Calculated properties

According to HSE06, CuNiSn4 (R-3m) (remark: without LO-TO splitting) has a highest Γ-point phonon frequency of 160 1/cm.
According to r2SCAN, Pb₃Sn₂HgTe₆ (C2/m) (remark: without LO-TO splitting) has a highest Γ-point phonon frequency of 112 1/cm.
According to PET-MAD-S 1.6+D3(BJ) (machine-learned potential), SnGe3S8 (C2/m) (remark: without LO-TO splitting) has a highest Γ-point phonon frequency of 410 1/cm.
According to r2SCAN, NiTi (P21/m) (-1% uniaxial strain along [100]) (remark: without LO-TO splitting) has a highest Γ-point phonon frequency of 256 1/cm.
According to PET-MAD-S 1.6 (machine-learned potential), SrRu2O6 (P-31m) (+1.6% biaxial strain in the (10-10) plane, other dimensions held) (remark: without LO-TO splitting) has a highest Γ-point phonon frequency of 647 1/cm. Experiment gives unstrained SrRu2O6 (layered hexagonal, Ru honeycomb, P-31m) a highest zone-centre phonon of 632.5 cm⁻¹ (powder, 300 K, polarized Raman).
At the HSE06 level, SnGeSi₆ (Pmm2) (under 4 GPa) (remark: without LO-TO splitting) shows a highest Γ-point phonon frequency of 518 1/cm.
According to HISS, Cr₂O (P-3m1) (remark: not the ground state; doubtful; without LO-TO splitting) has a highest Γ-point phonon frequency of 549 1/cm.
According to HSE06, TaMnIrAl (F-43m) (ε_[111] = -0.75%, uniaxial) (remark: without LO-TO splitting) has a highest Γ-point phonon frequency of 331 1/cm.
According to PBEsol, Hf₆Nb₂WIn₃ (Cmmm) (remark: without LO-TO splitting) has a highest Γ-point phonon frequency of 195 1/cm.
According to r2SCAN, K₂HgSnSe₄ (I-42m) (under biaxial strain of -3% in the (001) plane) (remark: without LO-TO splitting) has a highest Γ-point phonon frequency of 241 1/cm.
According to r2SCAN+D4, Ba4As2HBr (R-3m) (remark: without LO-TO splitting) has a highest Γ-point phonon frequency of 658 1/cm.
According to HSE06, CaMg₂Ga₄ (I4/mmm) (remark: without LO-TO splitting) has a highest Γ-point phonon frequency of 351 1/cm.